First-principles data

When monoclinic AuNi$_5$ [C2/m] (pressure: 16 GPa) is calculated with TM, the density of states within about 0.2 eV of the Fermi level is 1.343 states/eV per atom, the spin polarisation near the Fermi level is -75.55 % and the largest spin moment on one atom is 0.676 μB.
When orthorhombic O$_4$Sc$_2$Sr [Ama2] is calculated with PBEsol, the electron effective mass is 0.54 electron masses.
When a sheet of WMoS3Se (+2% uniaxial strain in its plane, at right angles to a shortest lattice vector) is calculated with r2SCAN, the electron effective mass is 0.37 electron masses.
When CaFeO$_6$Si$_2$ hedenbergite (FM) is calculated with HSE06, the largest spin moment on one atom is 3.697 μB.
We ran vdW-DF-cx on tetragonal CoMo$_2$Ni [P4/mmm] (in the unit cell of Mo$_2$RhCo) and found that its magnetic moment is 0.10 μB per atom.
We ran r2SCAN-L on Fe2AlSi [P4/mmm] and found that its calculated band gap is 0.00 eV.
We ran MACE-MPA-0 (machine-learned potential) on rhombohedral B$_2$BaGa$_2$O$_7$ [R32] and found that its lowest optical phonon at the zone centre (negative if imaginary) is -97.40 cm⁻¹.
When rhombohedral Ag$_3$RhSr$_4$ [R$\bar{3}$m] is calculated with PBEsol, the elastic constant C33 is 66.74 GPa, the elastic constant C44 is 16.82 GPa, the Poisson's ratio (Hill average) is 0.305, the longitudinal speed of sound in a polycrystal is 3.170 km/s, the transverse speed of sound in a polycrystal is 1.680 km/s and the elastic Debye temperature is 187.2 K.
Experimentally, unstrained SZn (P63mc) has a volume of 19.81 Å³/atom (diffraction). When hexagonal SZn ((11$\bar{2}$0) biaxial strain, ε = -1.5%) is calculated with Stillinger-Weber (force field), the volume is 19.5 Å³ per atom.
When monoclinic C$_4$H$_8$N$_2$O$_3$ [P2$_1$] (pressure: 3 GPa) is calculated with HSE06+BSE, the binding energy of the lowest direct exciton is 2.667 eV, the energy of the lowest bright exciton is 5.258 eV and the refractive index at 589 nm with excitons is 1.761.
When HfTaNbWC4 [Cm] (-1% uniaxial strain along [001]) is calculated with PBEsol, the volume is 11.0 Å³ per atom.
We ran optPBE-vdW on orthorhombic AlGaNiPt$_2$Ti [Pmm2] (50% unlike-species pairs, Pmm2 ordering) and found that its density of states within about 0.4 eV of the Fermi level is 0.668 states/eV per atom.
We ran r2SCAN on Mn16GaGe [C2/m] and found that its density is 8.685 g/cm³, its mean distance to the nearest neighbour is 2.349 Å, its lattice constant a is 8.239 Å, its lattice constant b is 7.453 Å, its lattice constant c is 7.032 Å and its β of the conventional cell is 115.2 °.
When tetragonal Al$_4$Nb$_2$Sc [I4/mmm] is calculated with r2SCAN, the formation energy is -0.45 eV per atom.
We ran PBEsol on TaRh2Al [P4/mmm] and found that its elastic constant C13 is 173.5 GPa, its elastic constant C33 is 364.7 GPa, its elastic constant C44 is 136.6 GPa, its Poisson's ratio (Hill average) is 0.288, its longitudinal speed of sound in a polycrystal is 5.719 km/s and its transverse speed of sound in a polycrystal is 3.121 km/s.
When SrTiF6 [R-3m] is calculated with PBEsol, the formation energy is -3.64 eV per atom.